{"compound": "hexagonal Zr5Al4", "space_group": "P63/mcm", "method": "r²SCAN", "formation energy [eV/atom]": -0.46, "lab value": "formation enthalpy = -0.5389 eV/atom (Knudsen effusion)"}
{"compound": "Ta2VIr", "space_group": "Fm-3m", "system": "(110) surface", "method": "r²SCAN", "work function [eV]": 4.70}
{"compound": "monoclinic SiBr2Cl", "space_group": "C2/m", "method": "G0W0 with spin-orbit coupling", "calculated band gap [eV]": 7.23}
{"compound": "hexagonal MoCr47C48", "space_group": "P-62m", "method": "GGA-PBEsol", "density [g/cm³]": 6.66, "energy above competing phases [meV/atom]": 48, "states at Fermi level [per eV per atom]": 0.31}
{"compound": "tetragonal LaRhIn5", "space_group": "P4/mmm", "method": "r²SCAN", "net magnetic moment [μB/atom]": 0.00}
{"compound": "Lu3Pd4", "space_group": "R-3", "system": "(10-10) surface", "method": "r2SCAN+rVV10", "work function [eV]": 3.56}
{"compound": "AgGaTe2", "space_group": "I-42d", "system": "(110) surface, slab: large", "method": "r²SCAN", "adsorption energy of NH3 by the try's functional [eV]": -1.09}
{"compound": "tetragonal HfZr2Si2", "space_group": "P4/mbm", "method": "r2SCAN+rVV10", "shear modulus [GPa]": 101, "Young's modulus [GPa]": 247}